First-principles data

| Formula | Space group | Case | Functional | Remark | Mean electron effective mass [electron masses] | experiment |
|---|---|---|---|---|---|---|
| Cs2SnBr3I3 | R3m | -2% biaxial strain in the (11-20) plane | DFT-r2SCAN | - | 0.30 | - |
| ceria (CeO2) | Fm-3m | - | DFT-PBEsol | doubtful | 3.15 | - |
| Sn2ZnMgO6 | R3 | - | DFT-PBE | - | 0.23 | - |
| zinc-blende ZnS | F-43m | - | DFT-PBEsol | - | 0.17 | electron mass = 0.34 m_e (cubic) |
| SnSi6C7 | R3m | -1% isotropic strain within the (0001) plane | GFN1-xTB (tight binding) | - | 0.82 | - |
| hexagonal diamond Si | P63/mmc | -0.5% biaxial strain in the (10-10) plane | DFT-PBEsol | doubtful: the gap is so narrow that the bands may be inverted | 0.27 | unstrained Si (phase not stated): electron mass = 0.19 m_e (smallest effective mass) |
| In4TeSeS2 | - | two-dimensional (2D) nanosheet, uniaxial strain εyy = -2%, y in-plane and ⊥ shortest lattice vector | GLLB-SC | - | 0.25 | - |
| SiO2 | Ama2 | - | WC | - | 0.55 | SiO2 (amorphous): electron mass = 0.5 m_e (film, tunnelling effective mass, thermally grown thin oxide, Fowler-Nordheim tunnelling) |
| clausthalite (PbSe) | - | +1% isotropic strain within the (111) plane | DFT-PBE | - | 0.14 | unstrained PbSe (Fm-3m): electron mass = 0.07 m_e (300 K) |
| Ge5SiN8 | I-4 | - | WC | - | 0.26 | - |
| PbFCl-type SrFBr | - | [001]–[110] shear strain: +5.4% | WC | - | 0.51 | - |
| ScB2N3 | Fmm2 | - | GLLB-SC | - | 0.58 | - |
| CuCsCl3 | C2221 | -1% isotropic strain within the (001) plane | DFT-PBEsol | - | 3.30 | - |
| Cs2SrV4O12 | P4/mmm | - | TPSS | - | 2.47 | - |
| Ga2InBN4 | P3m1 | - | LAK | - | 0.23 | - |
| Li2TaNbO6 | R3 | - | DFT-PBE | doubtful | 1.40 | - |
| HfLa2CaO6 | P21/c | - | DFT-PBE | - | 1.93 | - |
| Y2La4O9 | C2/m | at 15 GPa | DFT-PBEsol | - | 1.10 | - |
| GeSi6 | R3m | +1% biaxial strain in the (0001) plane | GFN1-xTB (tight binding) | - | 0.37 | - |
| Pb8SeTe7 | C2/m | +1.6% uniaxial strain along [010] | DFT (LDA) | - | 0.12 | - |
| Mo3WS7Se | P3m1 | ε_biax = +2% in the (0001) plane, all other strains zero | vdW-DF-C09 | doubtful: the gap is so narrow that the bands may be inverted | 0.61 | - |
| AlGa2InO6 | Cm | - | PBE+D4 | - | 0.23 | - |
| Sn3SiC4 | P-43m | -0.5% isotropic strain within the (001) plane | DFT-PBEsol | doubtful: the k-points may have missed a band edge, or a crossing of bands | 0.45 | - |
| α-Ga2O3 | R-3c | [1-100] axis strained uniaxially by +0.75% | DFT (LDA) | - | 0.23 | Ga2O3 (alpha (corundum, rhombohedral), R-3c): electron mass = 0.316 m_e (film, along c, infrared ellipsometry) |
| SnCdO2 | Cmc21 | - | DFT (LDA) | doubtful: the gap is so narrow that the bands may be inverted | 0.25 | - |
| SnTi2CaO6 | P4/mmm | - | DFT-PBEsol | doubtful | 0.59 | - |
| KSrCO3F | P-6m2 | +1.5% uniaxial strain along [0001] | DFT-r2SCAN | - | 0.61 | - |
| PbCdSe2 | R-3m | - | WC | doubtful: the gap is so narrow that the bands may be inverted | 0.19 | - |
| ZrAl2SrO6 | Imm2 | -0.8% isotropic strain within the (001) plane | DFT-PBE | - | 1.24 | - |
| cinnabar HgTe | - | - | PW91 | - | 0.42 | HgTe (cubic, F-43m): electron mass = 0.03 m_e |
| cubic perovskite HfCaO3 | Pm-3m | at 12 GPa | DFT-r2SCAN | - | 0.49 | - |
| InSc2N3 | Immm | - | DFT-PBE | - | 0.42 | - |